MACE-MPA-0 (machine-learned potential) predicts that SnSiGe2O8 (C2/m) (C2/m order with 67% unlike pairs) has a configurational energy (P-1 ordering taken as zero) of -10.22 meV per atom. PBEsol predicts that zinc metavanadate (#5) (+0.5% uniaxial strain parallel to [001]) has an average electron effective mass of 3.35 m_e. PBEsol gives Li4CoAuIn2 (R3m) (on the lattice of Li4CoCuIn2) a mean nearest-neighbour distance of 2.597 Å and a mean bond length between the Au site and its 14 nearest neighbours of 2.870 Å. PBE gives V2PtP2Br2 (#12) (+2% uniaxial strain parallel to [100]) a cell parameter a of 12.95 Å, a unit-cell parameter b of 3.444 Å, a lattice constant c of 6.220 Å, a ρ of 6.429 g cm⁻³, a mean nearest-neighbour distance of 2.419 Å and a shortest center-to-vertex distance in the V coordination polyhedron of 2.314 Å. PBE gives WSi3O8 (#5) a theoretical direct band gap of 1.447 eV. LDA predicts that zirconium titanium oxide (Zr3TiO8) (#123) has a mean atomic volume of 10.2 Å³/atom. PW91 gives an ultrathin sheet of chromium trichloride (using the CrBr3 cell parameters) a largest single-site spin moment (m_max) of 2.770 Bohr magnetons. PBE gives wurtzite mercuric telluride (#186) a mean atomic volume of 36.9 Å³/atom. In the lab, HgTe (F-43m) shows a volume of 33.70 Å³/atom (diffraction).